| Formula | Space group | System | experiment | Theory | Remark | Highest optical phonon frequency at Γ [cm^-1] |
|---|---|---|---|---|---|---|
| rhombohedral PbIn$_{2}$Au$_{2}$Sb | R3m | - | - | SevenNet-l3i5 (machine-learned potential) | without LO-TO splitting | 113 |
| CuCdGaS3 | Cm | - | - | PET-OMAD-S (machine-learned potential) | without LO-TO splitting | 363 |
| rhombohedral In$_{2}$NiCo$_{2}$ | R3m | constrained to the Co$_{2}$NiAl$_{2}$ lattice | - | r²SCAN | without LO-TO splitting | 331 |
| CdSb2 | I4122 | -1.5% biaxial strain in the (110) plane | - | MACE-MPA-0 (machine-learned potential) | without LO-TO splitting | 153 |
| tetragonal ZnIrBa$_{2}$N | P4/mmm | ε = +2% along [110], all other strain components zero | - | N12 | without LO-TO splitting | 851 |
| rhombohedral SnFeF$_{6}$ | R$\bar{3}$ | - | - | r²SCAN | doubtful: the run may have ended in a false, metastable or unconverged electronic or spin state; without LO-TO splitting | 559 |
| rhombohedral AuLaO$_{2}$ | R$\bar{3}$m | (0001) biaxial strain, ε = +1.5% | - | GGA-PBEsol | without LO-TO splitting | 638 |
| rock-salt gallium monotelluride | Fm$\bar{3}$m | +4.5% shear, axes [001] and [110] | unstrained GaTe (C2/m): highest zone-centre phonon 284 cm⁻¹ (Raman scattering) | PET-MAD-S 1.6 (machine-learned potential) | without LO-TO splitting | 78 |
| monoclinic Al$_{2}$Ga$_{3}$InSb$_{6}$ | Cm | - | - | r²SCAN | without LO-TO splitting | 318 |
| perovskite potassium trifluoromagnesate | Pm$\bar{3}$m | +3.38% shear, axes [001] and [110] | unstrained KMgF3 (Pm-3m): highest zone-centre phonon 456.7 cm⁻¹ (single crystal, infrared reflectivity at room temperature) | GGA-PBEsol | without LO-TO splitting | 473 |
| monoclinic CdPSeO$_{2}$ | C2/m | - | - | r2SCAN+D3(BJ) | without LO-TO splitting | 1067 |
| HfZrMoRh | P4mm | at 9 GPa | - | PET-OMat-S (machine-learned potential) | without LO-TO splitting | 223 |
| orthorhombic V$_{4}$C$_{3}$ | Cmmm | - | - | GFN1-xTB (tight binding) | without LO-TO splitting | 536 |
| AgNi2AlO4 | I-42m | +1.2% biaxial strain in the (110) plane | - | GGA-PBEsol | doubtful: the cells may differ in a second way, such as a distortion that only some of them made, so their differences needn't come from the stated change; without LO-TO splitting | 700 |
| trigonal Co$_{2}$TaAs$_{2}$ | P$\bar{3}$m1 | constrained to the TaCo$_{2}$P$_{2}$ lattice | - | r²SCAN | without LO-TO splitting | 402 |
| orthorhombic PtIr$_{3}$Mo$_{2}$W$_{2}$ | Cmm2 | - | - | PET-OMat-S (machine-learned potential) | without LO-TO splitting | 226 |
| B11 AgTi | P4/nmm | - | - | HSE | without LO-TO splitting | 318 |
| tetragonal GaCo$_{2}$Ti$_{3}$ | P4/mmm | - | - | HSE | without LO-TO splitting | 320 |
| trigonal PbLaSbO$_{6}$ | P312 | 20 GPa | - | GGA-PBEsol | without LO-TO splitting | 733 |
| L12 Fe$_{3}$Ge | - | (001) biaxial strain, ε = -1.6% | - | GGA-PBEsol | without LO-TO splitting | 295 |
| trigonal GaTaHfC | P$\bar{3}$m1 | - | - | PET-MAD-S 1.6 (machine-learned potential) | without LO-TO splitting | 599 |
| rhombohedral CAl$_{4}$Cl$_{6}$O | R3m | - | - | rVV10 | without LO-TO splitting | 2038 |
| palmierite-type Ba3Nb2O8 | R-3m | -3% biaxial strain in the (10-10) plane, other dimensions held | - | r²SCAN | without LO-TO splitting | 894 |
| tetragonal Al$_{2}$ZnAgY | I4mm | constrained to the YCuZnAl$_{2}$ lattice | - | MACE-MPA-0 (machine-learned potential) | without LO-TO splitting | 329 |
| TiHfTaGe6 | P2 | at 3 GPa | - | MACE-MPA-0 (machine-learned potential) | without LO-TO splitting | 288 |
| monoclinic AlIn$_{2}$ScO$_{6}$ | C2/m | - | - | GGA-PBEsol | without LO-TO splitting | 692 |
| VTiSn2C4 | P3m1 | on the lattice of HfTiSn2C4 | - | r²SCAN | without LO-TO splitting | 646 |
| hexagonal AlNaSi | P$\bar{6}$m2 | - | - | GGA-PBEsol | without LO-TO splitting | 458 |
| orthorhombic W$_{2}$TaSi$_{6}$ | C222 | - | - | MACE-MPA-0 (machine-learned potential) | without LO-TO splitting | 422 |
| orthorhombic Cu$_{2}$SiO$_{3}$ | Cmc2$_{1}$ | - | - | rVV10 | without LO-TO splitting | 1116 |
| NbW3Mo2C3 | P3m1 | - | - | GGA-PBEsol | without LO-TO splitting | 658 |
| YZrPd2Sb2 | P-3m1 | - | - | GGA-PBEsol | without LO-TO splitting | 191 |